Computed values

AlInPSb [#160] / HISS / calculated band gap 0.70 eV
Ca₂PSbSn₂ [#99] / optB88-vdW / calculated band gap 0.00 eV
GaInSSe₂ [#160] / HSE06+D3 / calculated band gap 1.52 eV
palmierite-type Ba₃O₈V₂, biaxial ε_∥ = -1%, (0001) plane / HSE06 / calculated band gap 5.51 eV [experimental value: unstrained Ba3O8V2 (R-3m): band gap = 3.8 eV (powder, diffuse reflectance)]
HfNi2Ga [Immm] / HISS / calculated band gap 0.00 eV
zinc blende MgO / LDA / calculated band gap 3.54 eV [experimental value: MgO (rock-salt, Fm-3m): band gap = 7.8 eV (approximate)]
La2HfZrO7 [Cm], at 15 GPa / HSE06 / calculated band gap 4.67 eV
BaFeMnP₂ [#119] / HSE06 / calculated band gap 0.00 eV
GaN, biaxial ε_∥ = +3%, (101̄0) plane / PBEsol / calculated band gap 1.37 eV [experimental value: unstrained GaN (P63mc): band gap = 3.42 eV (direct)]
CdMg₂O₄Zn [#121], biaxial ε_∥ = +1.6%, (001) plane / HSE06 / calculated band gap 2.99 eV
Ag₅Co [#123] / PBEsol+DMFT / calculated band gap 0.00 eV
Ga₃InSb₄ [#215] / WC / calculated band gap 0.00 eV [experimental value: Ga0.75In0.25Sb (alloy, F-43m): band gap = 0.5 eV (polycrystal, 300 K, electrical and optical)]
Al₃AsP₂ [#115], at 4 GPa / DD-RSH-CAM / calculated band gap 2.13 eV
Au₃SrZn₂ [#191] / HSE06 / calculated band gap 0.00 eV
F₆MnZn [#148], using the ZnIrF₆ cell parameters / r²SCAN+rVV10 / calculated band gap 2.92 eV
NbRu₃ [#25] / HSE06 / calculated band gap 0.00 eV [experimental value: NbRu3 (phase not stated): band gap = 0 eV (a metal, no gap)]
B₄InN₄P [#160] / AM05 / calculated band gap 0.00 eV
CGe₃ [#115] / HSE06 / calculated band gap 0.00 eV
Ba₂O₉V₃ [#4], biaxial ε_∥ = +1%, (001) plane / HSE06 / calculated band gap 2.93 eV
Ca4Ni3PtGa2 [Cm] / HSE06 / calculated band gap 0.00 eV
Pt3ZrS5Te3 [P3m1] / HSE12s / calculated band gap 0.00 eV
AlCu₂S₃SeTl [#1] / GAM / calculated band gap 0.23 eV
LiScSe₂ [#164], using the LiScS₂ cell parameters / HSE06 / calculated band gap 1.45 eV
CsH₂RbS₂ [#6] / EV93 / calculated band gap 3.81 eV